Computed values

pyrite-type ruthenium disulfide (No. 205)
functional: revPBE+D3
unit-cell edge length a: 5.570 Å
experimental value: a = 5.6 Å (pyrite, 298 K, X-ray diffraction)

crednerite CuMnO2
functional: optB88-vdW
C33: 364 GPa
C44: 29.2 GPa
C66: 39.5 GPa

Sr2SnSe5 (P21212)
functional: revPBE
ΔE_f: -1.12 eV per atom

alpha-aluminum oxide, with r2SCAN cell and atomic positions
functional: DD-r2SCANH
calculated minimum direct energy gap: 10.18 eV
experimental value: band gap 9.0 eV

CsCl-type cesium iodide (No. 221)
functional: HSE06
ΔE_f: -1.67 eV per atom
experimental value: formation enthalpy -337 kJ/mol (298 K)

monoclinic Pb7Bi4Se13 (No. 12)
functional: r2SCAN
calculated minimum direct energy gap: 0.89 eV
experimental value: band gap 0.29 eV (monoclinic)

chalcostibite copper antimony disulfide
functional: LDA
ΔE_f: -0.31 eV per atom
experimental value: formation enthalpy -0.329 eV per atom (at 298 K, by electromotive force measurements)

CsCl-type TiFe
functional: PBEsol
cell volume per atom: 12.4 Å3/atom
experimental value: volume 13.18 Å³/atom (diffraction)